| Compound | Space group | System | Functional | Remark | Result | lab value |
|---|---|---|---|---|---|---|
| ZrTiN2 | #123 | - | PW91 | - | electronic DOS in a window of about ±0.2 eV centered on the Fermi energy 0.419 states/eV per atom; avg. Fermi velocity vF 7.195 10⁵ m/s | - |
| PdRuSi | P-62m | -1% biaxial strain in the (0001) plane | PBEsol | - | average volume per atom 14 Å3/atom | - |
| S | #154 | uniaxially strained by -1.5% along [1-100] | PBE+D3(BJ) | - | average volume per atom 23 Å3/atom | unstrained S (Fddd): volume 25.76 Å³/atom (298 K, diffraction) |
| NiCoPd2 | #156 | - | revTPSS | - | magnetic moment 0.8 Bohr magnetons per atom | - |
| TiSnPb2O6 | #14 | -1.5% (001) biaxial strain | PET-OMAD-S (machine-learned potential) | - | average volume per atom 12 Å3/atom | - |
| Ga2Al2Sr | #164 | - | PET-MAD-S 1.6 (machine-learned potential) | - | heat of formation -0.2 eV/atom | - |
| ScLuSi2O7 | #5 | uniaxially strained by -2.25% along [100] | SevenNet-l3i5 (machine-learned potential) | - | average volume per atom 12 Å3/atom | - |
| H2MnO2 | - | sheet | HSE06 | - | magnetic moment 1.0 Bohr magnetons per atom | - |
| ZrW2TiSi4 | Pmm2 | - | PBE | - | electronic DOS in a window of about ±0.2 eV centered on the Fermi energy 0.428 states/eV per atom | - |
| NbBiPb2O6 | #25 | - | rev-vdW-DF2 | - | average volume per atom 17 Å3/atom | - |
| BCT-ZnO | - | - | HSE06@PBE | - | theoretical energy band gap 2.5 eV | ZnO (P63mc): band gap 3.2 eV (300 K) |
| Pb6PAs3 | #166 | +1.5% (0001) biaxial strain | PBE | doubtful: the k-mesh, or the interpolation on it, may be too coarse | density of states at the Fermi level 0.165 states/eV per atom | - |
| SbB5N6 | #155 | - | GFN1-xTB (tight binding) | - | average volume per atom 10 Å3/atom | - |
| defect chalcopyrite CdGa2Se4 | I-4 | +2% biaxial strain in the (110) plane | r2SCAN | - | average volume per atom 27 Å3/atom | unstrained CdGa2Se4 (I-4): volume 25.28 Å³/atom (diffraction) |
| SnBeCTe | #24 | external pressure of 1.5 GPa | MACE-MPA-0 (machine-learned potential) | - | average volume per atom 19 Å3/atom | - |
| ZrSnSr2O6 | #123 | - | HSE06@PBE | - | theoretical energy band gap 5.5 eV | - |